formula & symmetry & functional & remark & result & experiment \\
\hline
monoclinic Na₆Ge₂Se₇ & C2/c & HSE & - & calculated direct gap E_g^dir 2.68 eV; bandgap calculated with spin–orbit coupling (SOC) 2.63 eV & - \\
Na3YBi2S6 & C2/m & HSE & - & calculated direct gap E_g^dir 2.95 eV; bandgap calculated with spin–orbit coupling (SOC) 2.13 eV; calculated minimum vertical band gap in the presence of SOC 2.32 eV & - \\
C14H12N2O & P-1 & HSE & - & calculated direct gap E_g^dir 3.72 eV; bandgap calculated with spin–orbit coupling (SOC) 3.72 eV & - \\
AgInS2 & Pna21 & HSE & - & calculated direct gap E_g^dir 1.61 eV; bandgap calculated with spin–orbit coupling (SOC) 1.59 eV & band gap 1.98 eV (300 K, polarized electroreflectance), band gap 1.96 eV (orthorhombic, single crystal) \\
trigonal K₃DyV₂O₈ & P3̄m1 & HSE & 4f levels left out & calculated direct gap E_g^dir 5.10 eV & - \\
monoclinic CsNiMnCl₆ & C2 & r²SCAN+U+rVV10 & - & calculated direct gap E_g^dir 0.72 eV & - \\
monoclinic LiNiPaSe₃ & P2₁/m & r²SCAN & - & calculated direct gap E_g^dir 0.48 eV; bandgap calculated with spin–orbit coupling (SOC) 0.27 eV & - \\
triclinic C₁₁H₁₈N₂Sn & P1̄ & HSE & - & calculated direct gap E_g^dir 3.93 eV; bandgap calculated with spin–orbit coupling (SOC) 3.93 eV; calculated minimum vertical band gap in the presence of SOC 3.93 eV & - \\